DFT results

Pt2YB2C (#139); r²SCAN; formation energy from the elements -0.70 eV/atom
Ba2NH3 (P3m1); r²SCAN; formation energy from the elements -0.65 eV/atom
Zn4Cu2Ni2La3 (#71); GGA-PBEsol; formation energy from the elements -0.28 eV/atom
RuLiGe (#166); r²SCAN; formation energy from the elements -0.13 eV/atom
CdN2H6Br2 (#63); r2SCAN+rVV10; formation energy from the elements -0.63 eV/atom [measured: CdN2H6Br2 (phase not stated): formation enthalpy = -131.5 kcal/mol (298 K)]
NiB (Cmcm); r²SCAN; formation energy from the elements -0.24 eV/atom [measured: formation enthalpy = -46 kJ/mol, or -0.2384 eV/atom (quoted from thermochemical reference data)]
Mo3W5Na16O32 (#16); r²SCAN; formation energy from the elements -2.26 eV/atom
PtIrY2Sr (#59); r2SCAN+rVV10; formation energy from the elements -0.81 eV/atom
BePtCa (#194); r²SCAN; formation energy from the elements -0.74 eV/atom
BaUSi2O8 (Cmcm); r²SCAN; formation energy from the elements -3.23 eV/atom
Ni3OsIr2Pt2 (P4/nmm); r²SCAN; formation energy from the elements -0.05 eV/atom
V2UO8 (#12); r2SCAN+rVV10; formation energy from the elements -2.73 eV/atom
CuKrI (P4/nmm); r2SCAN+rVV10; formation energy from the elements -0.15 eV/atom
HgCu2I4 (#111); HSE06+D3; formation energy from the elements -0.30 eV/atom
Na3OBr (Pm-3m); r²SCAN; formation energy from the elements -1.56 eV/atom
CmS (#225); r²SCAN; formation energy from the elements -2.15 eV/atom